formula; symmetry; case; functional; remark; highest optical phonon frequency at Γ [cm⁻¹]; lab value
AgSnBi; F-43m; -; r²SCAN; without LO-TO splitting; 102; -
orthorhombic Ta₃Pd; Cmmm, orthorhombic; -; r²SCAN; without LO-TO splitting; 180; -
monoclinic InGa₅Te₃Se₃; Cm, monoclinic; -; r2SCAN+D3(BJ); without LO-TO splitting; 293; -
rhombohedral PtTe; R3̄m, rhombohedral; -; rev-vdW-DF2; without LO-TO splitting; 171; PtTe (R-3m): highest zone-centre phonon = 185.1 cm⁻¹ (film, Raman)
Cd8SSe7; P3m1; -; r²SCAN; without LO-TO splitting; 279; -
orthorhombic TaZr₂Ge₆; C222, orthorhombic; -; PET-OMat-S (machine-learned potential); without LO-TO splitting; 247; -
orthorhombic NbPt₂; Immm, orthorhombic; -; PET-OMAD-S (machine-learned potential); without LO-TO splitting; 198; -
In3GaB2P6; P3m1; on the lattice of In3GaB2As6; GGA-PBEsol; without LO-TO splitting; 675; -
gamma-TaNO; -; -; r²SCAN; without LO-TO splitting; 966; TaNO (P21/c): highest zone-centre phonon = 835 cm⁻¹ (powder, Raman at ambient conditions)
rhombohedral Ge₉C; R3m, rhombohedral; -1.6% uniaxial strain along [0001]; r²SCAN; without LO-TO splitting; 648; -
orthorhombic Ag₂CdHfS₂Te₂; Fmm2, orthorhombic; -; rev-vdW-DF2; without LO-TO splitting; 333; -
LiYTe2; I41/amd; -; WC; without LO-TO splitting; 193; -
orthorhombic LaLuInF₇; Amm2, orthorhombic; -; GGA-PBEsol; without LO-TO splitting; 493; -
orthorhombic K₂PtP₂; Cmcm, orthorhombic; -; r²SCAN; without LO-TO splitting; 505; -
rhombohedral HgZn₃STe₃; R3m, rhombohedral; -; N12; without LO-TO splitting; 304; -
HfSeTe; P3m1; +3% biaxial strain in the (0001) plane, other dimensions held; rVV10; without LO-TO splitting; 178; -